Simulation summary

[optB88-vdW] Y3Pd2 (P4/mbm), (100) surface, 11.5 Å film: work function φ = 3.54 eV
[r²SCAN+D3(BJ)-ATM] Rh5Cu (C2/m), (010) surface, 3.8 Å film: work function φ = 5.07 eV
[HSE06] MgLaPd2Zn (#119), (100) face, thickness t = 6.0 Å (remark: doubtful): work function φ = 3.64 eV
[r²SCAN] Co3Ni (#139), (100) face, thickness t = 7.0 Å: work function φ = 4.52 eV
[r²SCAN] HfZrTi2Se8, As substituting for Se (next to 2 Ti and 1 Zr) in a sheet, 1 in 32: work function φ = 5.87 eV
[LDA] Ti4PtZn (P4/mmm), (101) surface, 8.9 Å film: work function φ = 3.48 eV
[HSE06] Zr2TiN (#194), (10-10) face, thickness t = 11.0 Å: work function φ = 3.36 eV
[HSE06] In3Se2S2 (#12), (110) face, thickness t = 7.4 Å: work function φ = 5.03 eV
[r²SCAN+SOC] Y2C (#164), (11-20) face, thickness t = 7.1 Å: work function φ = 2.78 eV [experiment: Y2C (R-3m): work function = 2.9 eV (polycrystal, photoelectron spectroscopy)]
[HSE06] ZrNi2Ga, (110) slab, approx. thickness 8 Å, Ge instead of the outermost Ga: work function φ = 3.67 eV
[PBEsol] LaY5Al4 (#123), (110) face, thickness t = 10.0 Å: work function φ = 3.33 eV
[r²SCAN] Bi2CuO4 (#139), (100) face, thickness t = 5.9 Å: work function φ = 4.70 eV [experiment: Bi2CuO4 (P4/ncc): work function = 5.79 eV (film, UPS secondary-electron cutoff)]
[HISS] Sn3Se4 (#12), (001) face, thickness t = 18.6 Å: work function φ = 5.29 eV
[HSE06] Sc3Pt2 (#164), (10-10) face, thickness t = 15.7 Å: work function φ = 3.84 eV
[v2-sregTM] RhNi3 (#194), (0001) face, thickness t = 8.2 Å: work function φ = 5.09 eV
[v2-sregTM] HfRhPtIn (#119), (100) face, thickness t = 4.2 Å: work function φ = 4.21 eV
[r²SCAN] WPd4 (#166), (10-11) face, thickness t = 4.8 Å: work function φ = 4.80 eV
[PBEsol] HfAu5 (Cmmm), (100) surface, 13.0 Å film: work function φ = 4.92 eV
[GAM] CeH2P2O6, Ce-site La (La_{Ce}) in a sheet, 1 in every 4 substituted: work function φ = 6.83 eV
[PBEsol] SrMg2Y (#123), (110) face, thickness t = 11.1 Å: work function φ = 3.29 eV
[r²SCAN+SOC] Fr3Bi (#225), (110) face, thickness t = 6.6 Å: work function φ = 1.92 eV
[PBEsol] Zr4NiGa (#97), (100) face, thickness t = 13.3 Å: work function φ = 3.23 eV
[PBEsol] VNiGa (#107), (110) face, thickness t = 15.1 Å: work function φ = 4.50 eV
[LDA] Ca2RhF8 (C2/m), (100) surface, 9.0 Å film: work function φ = 5.77 eV
[MS-PBEl] Mg2LaSnGe (I4mm), (100) surface, 13.2 Å film: work function φ = 3.60 eV
[rVV10] Y3Pt2AuZn3, (10-10) slab, approx. thickness 13 Å, La instead of the outermost Y: work function φ = 3.14 eV
[LDA] Fe4Co3 (#139), (100) face, thickness t = 7.0 Å: work function φ = 3.81 eV
[BLYP] ScPt2In (Fm-3m), (110) surface, 9.2 Å film: work function φ = 3.46 eV
[r²SCAN+SOC] Ag4Zn2Ga5 (C2/m), (110) surface, 8.7 Å film: work function φ = 4.23 eV
[PBEsol] ScZr3Ru4 (#166), (10-10) face, thickness t = 5.3 Å: work function φ = 3.68 eV
[HSE06] Ta4NiP (#124), (101) face, thickness t = 5.7 Å: work function φ = 4.14 eV
[HSE06] RhPd (#156), (11-20) face, thickness t = 8.1 Å: work function φ = 4.63 eV